Calculated properties

BaPtP2 in P2/m / HSE06 / elastic Debye temperature θ_D: 278.8 K
β-cristobalite SiO2 in I-42d / evGW@r2SCAN / calculated bandgap energy: 10.14 eV [experimental value: SiO2 (amorphous, fused silica): band gap = 9.0 eV (298 K)]
AgGeP2 in I-42d / HSE06 / formation energy from the elements: 0.14 eV atom⁻¹
cubic Mn2RuSn in F-43m, -0.5% (111) biaxial strain / HISS / DOS near E_F (about ±0.2 eV): 0.294 states/eV per atom / spin polarisation near the Fermi level: 41.37 % / highest spin moment of any atom: 4.302 μB
Sc2RuCu2 in I4/mmm / r2SCAN+SOC / formation energy from the elements: -0.45 eV atom⁻¹
PtZn2 in I4/mmm, lattice fixed to that of PtAu2 / HSE12+SOC (remark: doubtful) / mean magnitude of the group velocity on the Fermi surface: 9.734 10⁵ m/s
RhPt2Zn3 in P4/mmm / PBEsol / incompressibility: 204 GPa
BaAg2SnS2Te2 in C2 / PBEsol / reciprocal of the direction-averaged inverse hole effective mass: 0.737 m₀
AuAgIn2 in Pm / PBEsol (remark: doubtful: it relaxed to a cell whose proportions differ from the given one's by over 8%) / atomic volume: 20.4 Å3/atom
hexagonal Gd2O2S in P-3m1 / PBEsol / atomic volume: 16.7 Å3/atom [experimental value: volume = 17.12 Å³/atom (diffraction)]
ordered Na0.5Li1.5Se in P-4m2 / PBEsol / C13: 17.92 GPa / C33: 60.61 GPa / C44: 14.47 GPa / Poisson's ratio (Voigt–Reuss–Hill average): 0.264 / longitudinal sound speed in the polycrystalline material: 4.453 km/s / isotropic aggregate V_S: 2.522 km/s
MgIrGa in I4mm, +2% equibiaxial strain in (001), other strain components zero / PBEsol (remark: without LO-TO splitting) / highest-frequency Γ mode without LO–TO splitting: 307 cm-1
ordered Sn0.875Ge0.125 in I-42m / HISS / calculated bandgap energy: 0.00 eV
NdRuAsO in P4/nmm / PBEsol / calculated bandgap energy: 0.00 eV
SnPbCd2SeTe3 in Pm / PBEsol / min. optical phonon freq. at Γ (imag. as negative): 26.32 cm-1
Ag2GeSe2Te in Imm2 / GAM / DOS near E_F (about ±0.2 eV): 0.071 states/eV per atom